DFT results

* AuBr (P42/ncm): rev-vdW-DF2 atomic volume 27.8 Å3/atom [experiment: volume = 28.02 Å³/atom (diffraction)]
* Mn2PCl (R-3m, no. 166), at 4.5 GPa: PBE atomic volume 16.6 Å3/atom